Simulation summary

- Ge2Si (space group P3m1), -2% uniaxial deformation along [11-20]: GFN1-xTB (tight binding) volume 23.3 Å³/atom
- Sr2H3I (space group P-3m1), +1% uniaxial deformation along [1-100]: DFT (PBE) volume 20.2 Å³/atom
- Li2ZrWO6 (space group R3): HSE06@PBE calculated band gap 5.03 eV
- Ge3C (space group P-4m2): DFT (PBEsol) density 5.672 g/cm³, mean distance to the nearest neighbour 2.159 Å, lattice constant a 3.590 Å, lattice constant c 5.222 Å, mean distance from the C site to its 4 nearest neighbours 2.091 Å
- TaNbC2 (space group R-3m), at 5 GPa: DFT-LDA density of states within about 0.2 eV of the Fermi level 0.326 states/eV per atom, mean Fermi velocity 7.738 10⁵ m/s, enthalpy relative to the P-6m2 structure -280.4 meV/atom
- alpha-Mg3Bi2 (space group P-3m1): PET-OMat-S+D3(BJ) (machine-learned potential) bulk modulus 45 GPa; vs experimental value: bulk modulus 38.4 GPa (resonant ultrasound spectroscopy)
- MgZnO2 (space group Pmn21): DFT (PBE) volume 12.8 Å³/atom
- InGaPSb (space group P3m1), biaxially strained by +0.8% in the (0001) plane: PET-OMAD-S (machine-learned potential) volume 27.2 Å³/atom